Computed values

When AlSI (Pca2_1, No. 29) is calculated with G0W0 with spin-orbit coupling, the theoretical energy band gap is 4.87 eV.
When beta-SeO2 is calculated with hybrid DFT (HSE06), the theoretical energy band gap is 5.20 eV.
We ran r²SCAN+U on gallium titanium iridium oxide (GaTiIrO5) (Cc, No. 9) and found that its theoretical energy band gap is 1.38 eV.
When cobalt telluride (CoTe) (C2/m, No. 12) is calculated with DFT (r2SCAN), the theoretical energy band gap is 0.00 eV.
We ran hybrid DFT (HSE06) on aragonite (CaCO3) and found that its theoretical energy band gap is 6.80 eV.
When aluminum tungsten oxide (Al2WO6) (P4_2/mnm, No. 136) is calculated with hybrid DFT (HSE06), the theoretical energy band gap is 3.14 eV.
We ran DFT (r2SCAN) on the Co-Ni compound CoNi4 (R-3m, No. 166) and found that its theoretical energy band gap is 0.00 eV.
When SrBiCdFeO6 (Pc, No. 7) is calculated with r²SCAN+U, the theoretical energy band gap is 1.07 eV.
We ran DFT (r2SCAN) on the Cs-Mg-In-Sn compound Cs3MgInSn3 (P2_1/m, No. 11) (spin-unpolarized) and found that its theoretical energy band gap is 1.17 eV.
When Pb3InSe3Br (Pm-3m, No. 221) is calculated with r²SCAN+rVV10, the theoretical energy band gap is 0.00 eV.
When barium nickel palladium oxide (Ba2NiPdO5) (P-1, No. 2) is calculated with r²SCAN+U, the theoretical energy band gap is 1.25 eV.
We ran DFT (r2SCAN) on PtGeO3 (R-3) and found that its theoretical energy band gap is 1.71 eV.
When MgAlSiN3 (Cc, No. 9) is calculated with GW (G0W0 from r²SCAN), the theoretical energy band gap is 6.29 eV.
We ran DFT (r2SCAN) on Mn3SiC (Cmcm) and found that its theoretical energy band gap is 0.00 eV.
When gallium tin oxide (Ga2SnO3) (Pm, No. 6) is calculated with r²SCAN+rVV10, the theoretical energy band gap is 0.00 eV.
When LaBiOSeS (P4/nmm, No. 129) is calculated with hybrid DFT (HSE06), the theoretical energy band gap is 1.15 eV. In experiments on it, the band gap is 0.5 eV (polycrystal, diffuse reflectance).
We ran DFT (r2SCAN) on thallium indium sulfide (TlIn3S5) (P2_1/m, No. 11) and found that its theoretical energy band gap is 1.80 eV.
When magnesium scandium zirconium nitride (MgScZrN3) (Imm2, No. 44) is calculated with DFT (r2SCAN), the theoretical energy band gap is 0.84 eV.
When niobium molybdenum bismuth antimonide (Nb5MoBiSb) (Pmm2, No. 25) is calculated with DFT (r2SCAN), the theoretical energy band gap is 0.00 eV.
When strontium molybdenum tin arsenide (SrMo2SnAs6) (P-3m1, No. 164) is calculated with DFT (r2SCAN), the theoretical energy band gap is 0.00 eV.
When MnOCl (P2_1/m, No. 11) is calculated with hybrid DFT (HSE06), the theoretical energy band gap is 2.31 eV.
We ran DFT (r2SCAN) on Cs2TiSe3 (Cmcm) and found that its theoretical energy band gap is 1.23 eV.
When indium tungsten oxide (In2WO5) (P2_1, No. 4) is calculated with DFT (r2SCAN), the theoretical energy band gap is 2.01 eV.
When MnPdPt2 (P4/mmm) is calculated with DFT (r2SCAN), the theoretical energy band gap is 0.00 eV.